Computed values

Calculations on WNi2 in Cmcm, orthorhombic with DFT-LDA yield a formation energy of -0.13 eV/atom.
Calculations on KSrCO3F in P-6m2, hexagonal with SevenNet-l3i5 (machine-learned potential) yield a formation energy of -2.46 eV/atom.
With SevenNet-0 (machine-learned potential), we obtain for BSi2As in I-42d, tetragonal a volume of 17.1 Å³/atom.
With DFT (PBEsol), we obtain for AuAlTe2 in I-42d, tetragonal a formation energy of -0.23 eV/atom.
With DFT (PBEsol), we obtain for Sc3InN4 in Pm-3m, cubic (-3% uniaxial strain along [111]) an energy relative to the unstrained cell of 11.82 meV/atom and a uniaxial stress, positive in tension of -10.71 GPa.
Calculations on PbSbO2I in P21/m with DD-PBE0+SOC yield a calculated band gap of 3.09 eV. Experiment gives PbSbO2I (alloy, I4/mmm) a band gap of 2.48 eV (UV/Vis diffuse reflectance).
With r2SCAN+rVV10, we obtain for Sr2LaTaO6 in R-3, rhombohedral a formation energy of -3.41 eV/atom.
Calculations on orthorhombic Ag3Sn with PET-OMAD-S (machine-learned potential) yield a formation energy of -0.05 eV/atom. In the lab, Ag3Sn (Pmmn) shows a formation enthalpy of -18.8 kJ/mol (extrapolated from measurements at 327 to 427 K, at 298 K, by electromotive force measurements).
With DFT (PBEsol), we obtain for Sc2HfAu in P4/mmm, tetragonal (remark: without LO-TO splitting) a highest zone-center phonon of 218 cm-1.
With DFT-LDA, we obtain for K2SnCd2Te4 in C2/m (remark: doubtful) a hole mass (harmonic mean over directions) of 0.492 m_e.
With r2SCAN meta-GGA, we obtain for Ta2WNbC2 in Pm, monoclinic a density of 13.59 g/cm³, a mean distance to the nearest neighbour of 2.157 Å, a lattice constant a of 4.862 Å, a lattice constant b of 3.102 Å, a lattice constant c of 5.370 Å and a β of the conventional cell of 90.19 °.
With HSE06 hybrid DFT, we obtain for SrAg2SiTe4 in I222 a formation energy of -0.59 eV/atom.